Within HSE06@PBE, K₅SnAs₃ [No. 14] (+1% biaxial strain in the (001) plane, other dimensions held) is found to have a calculated minimum direct energy gap of 1.204 eV.

Within PBE, ScLuAl2O6 [I-42m] (remark: doubtful: it includes the strain energy of another functional's geometry) is found to have a formation enthalpy of -3.12 eV atom⁻¹.

Within r²SCAN+SOC, a free-standing 2D crystal of ordered ZrSSe₀.₅Te₀.₅ (+6% biaxial strain in its plane) (remark: doubtful) is found to have an ionization potential of 5.77 eV.

Cd₂Si₂As₃Br₃ [No. 8] was studied in LDA, where its density of states within about 0.2 eV of the Fermi energy equals 0.179 states/eV per atom.

V₄CdO₈ [No. 12] was studied in PBE+U, where its volume equals 13.2 Å³ per atom.

Within rev-vdW-DF2, β-SnS (-0.8% uniaxial strain along [001]) (remark: doubtful) is found to have a calculated minimum direct energy gap of 0.902 eV. When unstrained SnS (orthorhombic, Pnma) is measured, the smallest direct gap is 1.3 eV (approximate).

RbCu4Te3 [P4/mmm] (+4.5% biaxial strain in the (001) plane) was studied in PBEsol, where its density of states within about 0.2 eV of the Fermi energy equals 0.349 states/eV per atom, its E_strain equals 6.533 meV per atom and its half-trace of the in-plane stress tensor (compression negative) equals 0.968 GPa.

Within PET-OMAD-S (machine-learned potential), ordered In₀.₅Ga₀.₅As₀.₅Sb₀.₅ [No. 156] is found to have a modulus of rigidity (Hill average) of 21.32 GPa, an aggregate Young's modulus Y (VRH) of 55.72 GPa, an elastic stiffness constant C11 of 75.08 GPa, an elastic stiffness constant C12 of 33.53 GPa, an elastic stiffness constant C13 of 29.45 GPa and an elastic stiffness constant C33 of 100.4 GPa.

SnO₂ [No. 186] was studied in HSEsol, where its calculated minimum direct energy gap equals 3.079 eV. When SnO2 (P42/mnm) is measured, the band gap is 3.5 eV (n-type electrode).

TiRu₃O₈ [No. 71] (+0.8% biaxial strain in the (001) plane) was studied in PET-OMat-S (machine-learned potential), where its E_strain equals 2.403 meV per atom and its half-trace of the in-plane stress tensor (compression negative) equals 4.331 GPa.

BaTiO₂S [No. 6] was studied in PBE, where its a-axis lattice constant equals 4.892 Å, its lattice parameter b equals 3.786 Å, its unit cell dimension c equals 5.008 Å, its crystal density equals 4.462 g/cm³, its average nearest-neighbor distance equals 2.114 Å and its angle β between the conventional lattice vectors a and c equals 90.06 degrees.

Within GW (G₀W₀@PBE), zinc blende AlN is found to have a calculated minimum direct energy gap of 5.417 eV. When AlN (F-43m) is measured, the smallest direct gap is 5.93 eV (film, spectroscopic ellipsometry).

Within PBEsol, HfSnSi₂O₈ [No. 3] (remark: doubtful: it includes the strain energy of another functional's geometry) is found to have a formation enthalpy of -2.51 eV atom⁻¹.

antifluorite Rb2S [Fm-3m] (at 3 GPa) was studied in PBEsol, where its volume equals 33.2 Å³ per atom. Measurements on Rb2S (Fm-3m) at ambient pressure find a volume of 37.31 Å³/atom (diffraction).

Ge3Si5 [Cmm2] (+1.6% uniaxial strain along [010]) was studied in GFN1-xTB (tight binding), where its volume equals 23.0 Å³ per atom.

AuIn [Pm-3m] was studied in PET-OMat-S (machine-learned potential), where its volume equals 21.6 Å³ per atom.

Within PBE, SnSi₂CGe₂ [No. 44] is found to have a density of states within about 0.2 eV of the Fermi energy of 0.232 states/eV per atom.

Within r2SCAN, K₆MnO₄ [No. 186] (spins ferromagnetic) is found to have a net spin moment of 0.45 Bohr magnetons per atom.

Within PBE, GeSi3 [P3m1] is found to have a volume of 21.1 Å³ per atom.

LuSc₃Mn₄Si₄ [No. 6] was studied in PBE, where its volume equals 16.3 Å³ per atom.

Within PBE, ZrO₂ [No. 225] (on the lattice of CeO2) (remark: without LO-TO splitting) is found to have a highest Γ-point phonon frequency of 398 cm^-1. Experimentally, unstrained ZrO2 (monoclinic, P21/c) has a highest zone-centre phonon of 757 cm⁻¹ (highest Raman-active mode, Raman spectroscopy).

Within TPSS, NaLaHf₂O₆ [No. 225] is found to have a conduction-band effective mass of 2.00 m_e.

Sb₄O₅S₅ [No. 2] was studied in PBE, where its calculated electronic band gap equals 0.00 eV.

Within PBE, MgCdSSe [P3m1] is found to have a wavenumber of the lowest-lying optical phonon at the Brillouin zone centre (negative if imaginary) of 58.29 cm^-1.

Within PET-OMat-S (machine-learned potential), Si2GeN4 [P1] (+0.5% uniaxial strain along [010]) is found to have a volume of 11.4 Å³ per atom.

cubic perovskite YAlO₃ [No. 221] was studied in r2SCAN, where its hole effective mass (harmonic mean over directions) equals 0.760 m_e.

PbGeSeTe [No. 123] was studied in PBEsol, where its wavenumber of the lowest-lying optical phonon at the Brillouin zone centre (negative if imaginary) equals -126.3 cm^-1.

Within HSEsol, Li₂LuInO₄ [No. 119] (on the lattice of Li2ScInO4) is found to have a calculated electronic band gap of 4.28 eV.

Within r2SCAN, TaRu₂IrO₈ [No. 44] (at 10 GPa) is found to have an a-axis lattice constant of 6.360 Å, a lattice parameter b of 6.477 Å, a unit cell dimension c of 6.127 Å, a crystal density of 9.253 g/cm³, an average nearest-neighbor distance of 1.945 Å and an average Ta-site bond length (6 nearest neighbors) of 1.968 Å.

Within HSEsol, CsCdF3 [Pm-3m] (on the lattice of CsPbF3) is found to have a calculated minimum direct energy gap of 5.565 eV.

Within PBEsol, AgLi3H8N4 [I-4] (+3% biaxial strain in the (001) plane, other dimensions held) is found to have a calculated electronic band gap of 1.70 eV.

Ga₃SbBi₂ [No. 156] was studied in PBEsol (remark: doubtful), where its crystal density equals 6.775 g/cm³.